Ga2NAs (space group P3m1) (-0.5% biaxial strain in the (0001) plane) was studied in PET-MAD-S 1.6 (machine-learned potential), where its V/N equals 17 Å³ per atom. Within HSE06, Mg3Cu3S4Te2 (space group P3m1) (at 1 GPa) is found to have a V/N of 22 Å³ per atom. Sr4Pt (space group P2/m) was studied in PBEsol, where its V/N equals 44 Å³ per atom. Within PBEsol, Sn4S5 (space group I4/m) (+1.2% biaxial strain in the (110) plane) is found to have a V/N of 24 Å³ per atom. hexagonal RbAlPH (space group P6_3mc) was studied in LDA, where its V/N equals 21 Å³ per atom. YCo3B2 (space group P6/mmm) was studied in PBEsol, where its V/N equals 11 Å³ per atom. In experiments on it, the volume is 11.18 Å³/atom (diffraction). tetragonal CdZnSnSe4 (space group I-4) was studied in SCAN+rVV10, where its V/N equals 27 Å³ per atom. tetragonal Ti2NbB2 (space group P4/mbm) was studied in PBEsol, where its V/N equals 12 Å³ per atom. Within HSE06, orthorhombic K2PbSb2 (space group Ibam) is found to have a V/N of 42 Å³ per atom. Within SOGGA, zincblende MnN is found to have a V/N of 9 Å³ per atom. monoclinic Ba2CaWO6 (space group C2/m) (ε_[001] = +2%, uniaxial) was studied in r²SCAN, where its V/N equals 15 Å³ per atom. Experimentally, unstrained Ba2CaWO6 (I4/m) has a volume of 14.81 Å³/atom (diffraction). LuCu4In (space group F-43m) was studied in HSE06, where its V/N equals 15 Å³ per atom.